Computed values

r²SCAN gives In$_2$Au$_4$AsBi [I4/mmm, No. 139] (remark: doubtful) a density of electronic states g(E) within roughly 0.2 eV on either side of the Fermi level of 0.457 states/eV per atom.
PBEsol predicts that Mg$_2$Zn$_4$Se$_5$Te [P3m1, No. 156] has a formation energy from the elements of -0.8 eV/atom.
HSE06 predicts that Pt$_2$AgZn [P4/mmm, No. 123] has a density of electronic states g(E) within roughly 0.2 eV on either side of the Fermi level of 0.263 states/eV per atom, an arithmetic mean of the Voigt and Reuss shear moduli of 55.24 GPa, a Hill-averaged Young's modulus of 149.6 GPa, a c$_{11}$ of 272.0 GPa, a c$_{12}$ of 93.36 GPa and a c$_{13}$ of 152.7 GPa.
M06-SX predicts that Zn$_4$Sb$_2$IBr [I$\bar{4}$, No. 82] has a computed direct band gap of 2.029 eV.
HSE06 predicts that Ba₄AsBr₄Cl [Immm] has a computed band gap of 2.3 eV.
HISS gives Au3Zn [P4/mmm] a density of electronic states g(E) within roughly 0.2 eV on either side of the Fermi level of 0.231 states/eV per atom and an avg. Fermi velocity v$_F$ of 12.64 10⁵ m/s.
WC predicts that Cs$_2$Au$_2$ZnHgTe$_4$ [C222, No. 21] has a computed band gap of 1.0 eV.
Experimentally, C5H3ClN2O2 (P1) at ambient pressure has a volume of 11.50 Å³/atom (100 K, diffraction). rVV10 gives C$_5$H$_3$ClN$_2$O$_2$ [P1, No. 1] (at 4 GPa) an atomic volume of 10 A^3/atom.
rVV10 gives SnGe$_2$As$_3$ [Cm, No. 8] a bulk elastic modulus of 35 GPa.
PBEsol predicts that MnCuGa [P6$_3$/mmc, No. 194] has a formation energy from the elements of -0.1 eV/atom.
r²SCAN gives Zr$_2$PdAl$_3$ [R$\bar{3}$m, No. 166] (+3% uniaxial strain along [1-100], other dimensions held) a computed band gap of 0.0 eV.
PBEsol predicts that Ca$_2$CdZnTe$_4$ [I$\bar{4}$, No. 82] has an atomic volume of 36 A^3/atom.
PBEsol gives CdPbF$_6$ [R$\bar{3}$, No. 148] an atomic volume of 16 A^3/atom.
HSE06 gives Ba2Ag5YSe5S [Cm] (remark: doubtful: it includes the strain energy of another functional's geometry) a formation energy from the elements of -1.2 eV/atom.
r2SCAN+rVV10 predicts that TiTaNbMo$_3$ [Cmm2, No. 35] has a density of electronic states g(E) within roughly 0.2 eV on either side of the Fermi level of 0.902 states/eV per atom, an intraband plasma frequency ω$_p$ (isotropic average) of 6.539 eV and a direction-averaged ρλ of 7.249 10⁻¹⁶ Ω m².
PBEsol gives Ru5Pt [P-62m] a density of electronic states g(E) within roughly 0.2 eV on either side of the Fermi level of 0.868 states/eV per atom, an arithmetic mean of the Voigt and Reuss shear moduli of 182.4 GPa, a Hill-averaged Young's modulus of 464.2 GPa, a c$_{11}$ of 604.5 GPa, a c$_{12}$ of 208.7 GPa and a c$_{13}$ of 187.5 GPa.
PBEsol predicts that MnFe2Si [Fm-3m] (-0.8% biaxial strain in the (110) plane) has a lowest q = 0 optical phonon frequency ν$_{opt}$ (minus sign if imaginary) of 252.4 1/cm.
HSE06 gives Be2Ge2P3As [C2] a computed band gap of 1.5 eV.
HSE06 predicts that Ta$_2$ZnAl [I4/mmm, No. 139] has a density of electronic states g(E) within roughly 0.2 eV on either side of the Fermi level of 0.396 states/eV per atom.
When Al0.8Sc0.2N (alloy, P63mc) is measured, the band gap is 5.0 eV (film, absorption edge from spectroscopic ellipsometry). HSE06 predicts that ScAl4N5 [I-4m2] has a computed band gap of 3.8 eV.
PET-MAD-S 1.6 (machine-learned potential) predicts that La$_2$Pd$_4$PtAu$_3$Ag$_2$ [Pm, No. 6] has an atomic volume of 19 A^3/atom.
r²SCAN gives Ta$_4$W$_3$Al [Pmmm, No. 47] a unit-cell parameter a of 3.283 angstrom, a unit-cell edge length b of 4.503 angstrom, a c of 9.095 angstrom, a calculated density of 16.08 g/cm3 and a mean nearest-neighbor separation of 2.769 angstrom.
r²SCAN predicts that BaSrAu2Si4P6 [Pm] has an electron effective mass of 0.61 m0.
HSE06 predicts that Zr$_2$TeSe$_6$ [C2/m, No. 12] (remark: doubtful: it includes the strain energy of another functional's geometry) has a formation energy from the elements of -1.0 eV/atom.
HSE06 gives ScAgIn$_2$ [Fm$\bar{3}$m, No. 225] (remark: without LO-TO splitting) a maximum zone-center phonon frequency (no LO-TO splitting) of 188 1/cm.
PBEsol gives MgTe [F$\bar{4}$3m, No. 216] an arithmetic mean of the Voigt and Reuss shear moduli of 11.69 GPa, a Hill-averaged Young's modulus of 31.67 GPa, a c$_{11}$ of 45.71 GPa, a c$_{12}$ of 31.61 GPa, a c$_{44}$ of 16.40 GPa and a highest Gamma-point phonon wavenumber of the calculated cell of 281.1 1/cm.
r²SCAN predicts that ZrTiTa2Si2 [P4mm] has a calculated density of 8.878 g/cm3, a mean nearest-neighbor separation of 2.698 angstrom, an average distance from Zr to its 5 nearest neighbors of 2.754 angstrom and an average distance from Ti to its 5 nearest neighbors of 2.754 angstrom.
Experiment gives unstrained Al4SiC4 (hexagonal, P63mc) a band gap of 2.4 eV (single crystal, UV-Vis-NIR transmittance). HSE06 gives Al4SiC4 [P63mc] (-0.75% biaxial strain in the (0001) plane) a computed band gap of 1.9 eV.
MACE-MPA-0 (machine-learned potential) gives ZrV2Al2 [P4/mbm] a c$_{44}$ of 75.97 GPa, a polycrystalline Poisson's ratio ν (Hill average) of 0.351, a longitudinal acoustic velocity (polycrystalline average) of 6.092 km/s, an isotropic aggregate V$_S$ of 2.915 km/s and a Debye temperature derived from elastic moduli of 383.8 K.
HSE12s gives Ti$_2$Ni [I4/mcm, No. 140] (on the lattice of Hf2Ni) a lowest q = 0 optical phonon frequency ν$_{opt}$ (minus sign if imaginary) of 13.17 1/cm.
LDA predicts that TiSeTe [F-43m] has an atomic volume of 23 A^3/atom.
PBEsol predicts that SrZnOTe [P6$_3$mc, No. 186] has a lowest q = 0 optical phonon frequency ν$_{opt}$ (minus sign if imaginary) of 37.45 1/cm, an average ε$_∞$ of 6.283, a Tr(κ$_L$)/3 at 300 K of 4.192 W m-1 K-1, a phonon thermal conductivity perpendicular to the c-axis at 300 K of 5.330 W m-1 K-1, a κ$_L$,c(300 K) of 1.915 W m-1 K-1 and an average κ$_L$ at 300 K (isotopically pure) of 4.257 W m-1 K-1.